DFT results

| compound | space group | case | functional | remark | result | lab value |
|---|---|---|---|---|---|---|
| orthorhombic Mg2GaPN4 | Pmn2_1 | (001) biaxial strain, ε = +1.6% | DFT (r2SCAN) | - | a 6.242 angstrom; cell length b 5.723 angstrom; c 5.028 angstrom; mass per unit volume 3.797 g/cc; nearest-neighbor distance averaged over all atoms 1.787 angstrom; shortest N–X distance (X in the first shell) 1.643 angstrom | - |
| BaPbSSe | R3m | - | DFT (LDA) | - | E_form -1.33 eV/atom | - |
| rhombohedral BAl6P6As | R3m | - | PET-MAD-S 1.6 (machine-learned potential) | - | lowest optical-branch frequency at the BZ center (negative for an imaginary mode) 52.97 1/cm | - |
| orthorhombic Ag2In | Cmcm | (001) biaxial strain, ε = -0.75% | DFT-PBEsol | - | average volume per atom 18.2 Å³/atom | - |
| trigonal K2CdSnBi2 | P3m1 | at the lattice parameters of K2PbSnBi2 | TASK | - | calculated Eg 0.00 eV | - |
| Te2As2S | R-3m | - | PET-MAD-S 1.6+D3(BJ) (machine-learned potential) | - | average volume per atom 25.8 Å³/atom | - |
| cubic Ir2TiGa | Fm-3m | - | DFT-PBEsol | - | near-Fermi-level density of states (DOS, window half-width ≈ 0.2 eV) 1.339 states/eV per atom; mean magnitude of the group velocity on the Fermi surface 1.857 10⁵ m/s; unscreened plasma energy averaged over polarisation directions 3.540 eV; mean ρ0 × λ over crystal directions 9.290 10⁻¹⁶ Ω m² | - |
| rhombohedral CaAg2Ga | R-3m | - | DFT-PBEsol | without LO-TO splitting | highest phonon wavenumber at q = 0 (without LO–TO splitting) 207 1/cm | - |
| HgGaS2 | I4/mcm | - | sX-LDA | - | calculated Eg 0.00 eV | - |
| rhombohedral CaYAsS | R3m | - | DFT-PBEsol | - | electron band mass 0.27 m₀ | - |
| tetragonal NaCuC2 | P4/mmm | - | DFT-PBEsol | - | elastic modulus C33 466.4 GPa; elastic modulus C44 3.14 GPa; Hill-averaged Poisson ratio 0.287 | - |
| tetragonal TiTa2Si2 | P4/mbm | - | SCAN | - | calculated Eg 0.00 eV | - |
| MgScAlO4 | Imma | - | hybrid DFT (HSE06) | - | calculated Eg 6.02 eV | - |
| BeCdGeS3O | P1 | - | DFT-PBEsol | - | E_form -0.91 eV/atom | - |
| hexagonal Mg2Al | P6_3/mmc | - | TM | - | E_form 0.05 eV/atom | - |
| tetragonal ZrSnTe4 | I-4 | - | DFT-PBEsol | without LO-TO splitting | highest phonon wavenumber at q = 0 (without LO–TO splitting) 225 1/cm | - |
| MgCd3S2Se2 | Pm | - | DFT-PBEsol | - | average volume per atom 25.8 Å³/atom | - |
| monoclinic CdMgZnSSe2 | Cc | uniaxially strained by +0.75% along [010] | DD-r2SCANH | - | calculated Eg 3.27 eV | - |
| AsOF | Pna21 | - | HSE06+D3(BJ) | - | average volume per atom 17.1 Å³/atom | - |
| β-gallium selenide | P6_3/mmc | at p = 2 GPa | r2SCAN+D3(BJ) | - | average volume per atom 23.2 Å³/atom | GaSe (P63/mmc) at ambient pressure: volume = 24.13 Å³/atom (diffraction) |
| orthorhombic PtPdGeSi | Pmn2_1 | - | MACE-MPA-0 (machine-learned potential) | without LO-TO splitting | highest phonon wavenumber at q = 0 (without LO–TO splitting) 340 1/cm | - |
| tetragonal CuPt | P4/nmm | - | TM | - | E_form -0.09 eV/atom | - |
| CuInS2 | P3m1 | - | vdW-DF2 | - | average volume per atom 24.0 Å³/atom | CuInS2 (I-42d): volume = 21.22 Å³/atom (diffraction) |
| rhombohedral CdInGaSiO6 | R3 | - | WC | - | E_form -1.88 eV/atom | - |
| hexagonal magnesium nitride (Mg3N2) | P6_3/mmc | (0001) biaxial strain, ε = -2.25% | SG4 | - | lowest optical-branch frequency at the BZ center (negative for an imaginary mode) 134.0 1/cm | - |
| orthorhombic KRb3Sr4Bi2As2 | Imm2 | - | DFT (r2SCAN) | - | average volume per atom 43.7 Å³/atom | - |
| rhombohedral Hf2GaC | R-3m | - | mBEEF | - | near-Fermi-level density of states (DOS, window half-width ≈ 0.2 eV) 0.251 states/eV per atom; mean magnitude of the group velocity on the Fermi surface 6.559 10⁵ m/s; E − E(P63/mmc) 14.73 meV per atom | - |
| rhombohedral Ge3Sb2S6 | R3m | - | rVV10 | - | E_form -0.34 eV/atom | - |
| MgZr3 | I4/mmm | -0.75% biaxial strain in the (001) plane | DFT (LDA) | doubtful: the average over energy may be far from the value at the Fermi level itself, and can even change the other way | near-Fermi-level density of states (DOS, window half-width ≈ 0.2 eV) 0.825 states/eV per atom | - |
| orthorhombic BaCaMgTe3 | Cmcm | (100) biaxial strain, ε = -3% | DFT-PBEsol | - | average volume per atom 31.8 Å³/atom | - |
| trigonal Hf2SnS6 | P-3m1 | - | LAK | - | calculated min. direct gap 2.382 eV | - |
| hexagonal MoPtS2Se2 | P-6m2 | - | HSE06+D3(BJ) | - | E_form -0.27 eV/atom | - |